First-principles data

PBEsol run on ZrTi3Si4 (Pmc21), Pmc21 order with 30% unlike pairs finished: formation energy per atom = -0.87 eV per atom
LDA run on MnSbSe2I (C2/m), spins alternating (001) planes finished: calculated band gap = 0.46 eV
LDA run on D03 Cu3Al finished: mean density of states in a window of roughly ±0.2 eV centred on E_F = 0.260 states/eV per atom, mean magnitude of the group velocity on the Fermi surface = 12.15 10⁵ m/s
r2SCAN+D4 run on indium(III) antimonide (P4/nmm) (remark: doubtful: it relaxed to a cell whose proportions differ from the given one's by over 8%) finished: cell volume per atom = 29.2 Å³ per atom; vs experiment: InSb (F-43m): volume 33.85 Å³/atom (diffraction)
r2SCAN run on GeSc2Se2Te2 (R3m), +3% biaxial strain parallel to (0001) finished: mean density of states in a window of roughly ±0.2 eV centred on E_F = 0.229 states/eV per atom
PET-MAD-S 1.6 (machine-learned potential) run on Rb2Pd3Se4 (Fddd), under uniaxial strain of -1% in the [010] direction finished: strain energy per atom = 0.213 meV/atom, uniaxial normal stress (compression negative) = -0.259 GPa
MACE-MPA-0+D3(BJ) (machine-learned potential) run on ordered Ga0.5Al0.5Se0.5S0.5 (P3m1), +1.2% biaxial strain parallel to (0001) finished: cell volume per atom = 23.5 Å³ per atom
PBE run on SrCuOS (Pmmm), constrained to the CaCuOS lattice finished: average nearest-neighbour interatomic distance = 2.263 Å, mean bond length between the Sr site and its 8 nearest neighbours = 2.822 Å